Compound; Symmetry; Case; Functional; Remark; Result; observed
orthorhombic Zr2ScN2; Immm, No. 71; -; r²SCAN-L; -; density of states within about 0.2 eV of the Fermi level 0.557 states/eV per atom; -
tetragonal NbTiSc2Ge2; P-4m2, No. 115; -; DFT (PBEsol); -; density of states within about 0.2 eV of the Fermi level 0.879 states/eV per atom; -
trigonal Rh2CaO6; P-31m, No. 162; -; DFT-LDA; -; "density of states within about 0.2 eV of the Fermi level 1.062 states/eV per atom; largest spin moment on one atom 0.000 μB"; -
tetragonal ZnLi3; I4/mmm, No. 139; with the lattice vectors of Pd3Zn; HSE06 hybrid DFT; -; "density of states within about 0.2 eV of the Fermi level 0.309 states/eV per atom; mean Fermi velocity 10.20 10⁵ m/s"; -
tetragonal NiPt2Fe; P4/mmm, No. 123; +1% equibiaxial strain in (001); HSE06 hybrid DFT; -; "density of states within about 0.2 eV of the Fermi level 0.244 states/eV per atom; spin polarisation near the Fermi level -38.74 %; largest spin moment on one atom 3.761 μB; energy relative to the unstrained cell 2.628 meV/atom; mean in-plane stress, positive in tension 3.065 GPa"; -
Ti; Im-3m; -; DFT (PBEsol); -; "density of states within about 0.2 eV of the Fermi level 2.174 states/eV per atom; mean Fermi velocity 3.127 10⁵ m/s; Drude plasma energy (mean over directions) 6.144 eV; resistivity times mean free path, ρλ (mean over directions) 4.597 10⁻¹⁶ Ω m²"; Ti (P63/mmc): plasma energy 2.52 eV (Drude fit by eye to infrared optical constants)
CrCuTe4; P2/m; +3% biaxial strain in the (100) plane, other dimensions held; HSEsol; -; "density of states within about 0.2 eV of the Fermi level 0.191 states/eV per atom; spin polarisation near the Fermi level 30.70 %; largest spin moment on one atom 3.414 μB; energy relative to the unstrained cell 14.35 meV/atom; mean in-plane stress, positive in tension 2.818 GPa"; -
tetragonal ZnVZr2; P4/mmm, No. 123; with the lattice vectors of Ti2VZn; optB88-vdW; -; "density of states within about 0.2 eV of the Fermi level 1.005 states/eV per atom; mean Fermi velocity 3.335 10⁵ m/s"; -
tetragonal GaCuLa4; P4/mmm, No. 123; -; HSE03; doubtful: it relaxed to a cell whose proportions differ from the given one's by over 8%; density of states within about 0.2 eV of the Fermi level 1.167 states/eV per atom; -
tetragonal ordered RuAl0.5Ga0.5; P4/mmm, No. 123; -; r2SCAN meta-GGA; -; "density of states within about 0.2 eV of the Fermi level 0.795 states/eV per atom; mean Fermi velocity 4.874 10⁵ m/s"; -
trigonal Y2LaNO2; P-3m1, No. 164; -; DFT (PBEsol); doubtful: the average over energy may be far from the value at the Fermi level itself, and can even change the other way; density of states within about 0.2 eV of the Fermi level 0.258 states/eV per atom; -
infinite-layer CuSrO2; P4/mmm, No. 123; -1.6% equibiaxial strain in (001); optPBE-vdW; -; "density of states within about 0.2 eV of the Fermi level 0.179 states/eV per atom; mean Fermi velocity 6.755 10⁵ m/s; energy relative to the unstrained cell 7.758 meV/atom; mean in-plane stress, positive in tension -5.618 GPa"; -
tetragonal Pd3W; I4/mmm, No. 139; -1% uniaxial strain parallel to [110]; DFT (PBEsol); -; "density of states within about 0.2 eV of the Fermi level 0.636 states/eV per atom; mean Fermi velocity 3.982 10⁵ m/s; energy relative to the unstrained cell 1.467 meV/atom; uniaxial stress, positive in tension -3.347 GPa"; -
tetragonal NiAlP; I4/mmm, No. 139; -; DFT-LDA; -; density of states within about 0.2 eV of the Fermi level 0.374 states/eV per atom; -
tetragonal AlCu2Ir; I4/mmm, No. 139; -; DFT (PBEsol); -; "density of states within about 0.2 eV of the Fermi level 0.517 states/eV per atom; mean Fermi velocity 5.136 10⁵ m/s; shear modulus (Hill average) 52.99 GPa; Young's modulus (Hill average) 145.9 GPa; elastic constant C11 230.5 GPa; elastic constant C12 202.2 GPa"; -
cubic Ga2Mg6N; Fm-3m, No. 225; -; r²SCAN+SOC; -; density of states within about 0.2 eV of the Fermi level 0.411 states/eV per atom; -
orthorhombic CuPtAsS2; Cmc2_1, No. 36; -; TASK; -; density of states within about 0.2 eV of the Fermi level 0.050 states/eV per atom; -
4H hexagonal elemental silver; -; +1% equibiaxial strain in (0001); DFT-LDA; -; "density of states within about 0.2 eV of the Fermi level 0.268 states/eV per atom; mean Fermi velocity 13.57 10⁵ m/s; mean in-plane stress, positive in tension 1.993 GPa"; -
Cu2Au; Immm; -; HSE06 hybrid DFT; -; "density of states within about 0.2 eV of the Fermi level 0.215 states/eV per atom; mean Fermi velocity 12.13 10⁵ m/s"; -
tetragonal Ru4FeMnTa2; I4/mmm, No. 139; -; DFT-LDA; -; "density of states within about 0.2 eV of the Fermi level 0.983 states/eV per atom; spin polarisation near the Fermi level -11.16 %; largest spin moment on one atom 3.164 μB"; -
tetragonal InCuNi2; P4/mmm, No. 123; -; HSE12s; -; "density of states within about 0.2 eV of the Fermi level 0.232 states/eV per atom; mean Fermi velocity 6.957 10⁵ m/s"; -
orthorhombic GaCuW2; Pmmm, No. 47; -; HSE06 hybrid DFT; -; density of states within about 0.2 eV of the Fermi level 0.365 states/eV per atom; -
gamma-CuTi; P4/nmm, No. 129; -3% equibiaxial strain in (110); HSE06 hybrid DFT; -; "density of states within about 0.2 eV of the Fermi level 0.424 states/eV per atom; mean Fermi velocity 5.059 10⁵ m/s; energy relative to the unstrained cell 26.97 meV/atom; mean in-plane stress, positive in tension -10.80 GPa"; -
monoclinic Sn2In; C2/m, No. 12; -; MS-PBEl; -; "density of states within about 0.2 eV of the Fermi level 0.518 states/eV per atom; mean Fermi velocity 11.12 10⁵ m/s"; -